Computed values

At the DFT (PBEsol) level, ordered In0.5Ga0.5Sb in P3m1 ((0001)-plane biaxial strain: +2%, cell clamped out of plane) shows a lowest zone-center optical phonon frequency (negative if imaginary) of 33.65 1/cm.

At the GFN1-xTB (tight binding) level, GeSi3C3Sn in P3m1 (+1.6% uniaxial strain along [11-20]) shows an electronic DOS in a window of about ±0.2 eV centered on the Fermi energy of 0.045 states/eV per atom, an energy relative to the unstrained structure of 2.211 meV per atom and a stress along the uniaxial loading direction (positive for tension) of 3.208 GPa.

According to DFT (PBEsol), Al5InP6 in P3m1 has a lowest zone-center optical phonon frequency (negative if imaginary) of 48.12 1/cm, an orientationally averaged electronic relative permittivity εr,∞ of 8.682 and a long-wavelength index of refraction (isotropic average) of 2.946.

At the DFT (r2SCAN) level, Ta2ZrN3 in I4/mmm shows a V/N of 11.1 Å³/atom.

At the DFT (PBE) level, ordered In0.5Ga0.5P0.5As0.5 in R3m ((0001)-plane biaxial strain: +1%, cell clamped out of plane) shows an energy relative to the unstrained structure of 2.103 meV per atom and an average in-plane stress (σxx + σyy)/2 (tensile > 0) of 1.395 GPa.

At the TPSS level, CuBiSeO in P4/nmm shows a calculated smallest valence-to-conduction band gap at the same k-point of 0.353 eV.

According to PW91, TiTaAl6 in Cmmm (remark: doubtful: it includes the strain energy of another functional's geometry) has a ΔHf of -0.36 eV atom⁻¹.

At the RPBE level, Sn2Ag3Co3 in R3m (remark: doubtful: it includes the strain energy of another functional's geometry) shows a ΔHf of 0.42 eV atom⁻¹.

According to DFT (PBE), ordered Hf0.25Zr0.75O2 in I-42m has a calculated band gap Eg of 4.16 eV.

At the DFT (PBEsol) level, B1 LiCl ((110) biaxial strain, ε = +1.6%) (remark: without LO-TO splitting) shows a highest-frequency Γ mode without LO–TO splitting of 203 1/cm. Experimentally, LiCl (Fm-3m) has a highest zone-centre phonon of 201 cm⁻¹ (film, far-infrared transmission).

At the PET-OMat-S (machine-learned potential) level, PtNi4Ge3 in Pm shows a lowest zone-center optical phonon frequency (negative if imaginary) of 69.06 1/cm.

At the DFT (PBEsol) level, LiFeF4 in I41/amd (at 7.5 GPa) (remark: not the ground state) shows a magnetic moment per atom of 0.83 Bohr magnetons per atom.

According to PET-OMAD-S (machine-learned potential), Hf2TiIrSi4 in Pm has an arithmetic mean of the Voigt and Reuss shear moduli of 59.27 GPa, an isotropic Young's modulus in the Voigt–Reuss–Hill (VRH) scheme of 157.4 GPa, a Poisson's ratio (Hill) of 0.328, an isotropic aggregate VP of 4.915 km s⁻¹, a polycrystalline transverse sound velocity of 2.486 km s⁻¹ and a ΘD (elastic) of 333.8 K.

According to GFN1-xTB (tight binding), Ga5InN6 in Cm ((001) biaxial strain, ε = -0.5%) has an energy relative to the unstrained structure of 0.343 meV per atom and an average in-plane stress (σxx + σyy)/2 (tensile > 0) of -0.814 GPa.

At the PET-MAD-S 1.6 (machine-learned potential) level, NbP in I4_1md ((100) biaxial strain, ε = -0.75%) shows a lowest zone-center optical phonon frequency (negative if imaginary) of 178.2 1/cm.

At the DFT (r2SCAN) level, half-Heusler FeNbSb shows a directional harmonic mean hole mass ⟨1/mh*⟩⁻¹ of 0.922 m_0, an arithmetic mean of the Voigt and Reuss shear moduli of 88.80 GPa, an isotropic Young's modulus in the Voigt–Reuss–Hill (VRH) scheme of 228.8 GPa, an elastic stiffness coefficient c11 of 342.2 GPa and an elastic stiffness coefficient c12 of 98.55 GPa.

According to MACE-MPA-0 (machine-learned potential), AlTlNi6N2 in P4/mmm ((001) biaxial strain, ε = +0.75%) has a V/N of 11.5 Å³/atom.

At the DFT (r2SCAN) level, Y2FeSbO7 in Imma shows a maximum local spin moment of 4.130 Bohr magnetons.

According to DFT (PBEsol), GeSi2O6 in C222 ((001) biaxial strain, ε = -0.75%) has an a-axis lattice constant of 5.105 Å, a length of lattice vector b of 8.981 Å, a c of 5.721 Å, a theoretical density of 2.846 g cm⁻³, an average nearest-neighbour interatomic distance of 1.629 Å and an ε⊥ (normal to the (001) plane) of 0.926 %.

According to SevenNet-0 (machine-learned potential), Al2CuAg in P-6m2 ((10-10) biaxial strain, ε = +2%) has a V/N of 15.7 Å³/atom.

According to PET-OMat-S (machine-learned potential), HgPbSeTe in R3m (remark: without LO-TO splitting) has a highest-frequency Γ mode without LO–TO splitting of 122 1/cm.

According to DFT (LDA), TaGe in P6_3/mmc (at 4.5 GPa) has a V/N of 15.8 Å³/atom.

According to DFT (PBEsol), an isolated sheet of GeSb2SeTe3 (remark: doubtful) has an EA of 3.99 eV.

At the DFT (PBEsol) level, ordered Sn1.5Ge0.5SiN4 in Pm ((001) biaxial strain, ε = +2.4%) shows a V/N of 13.8 Å³/atom.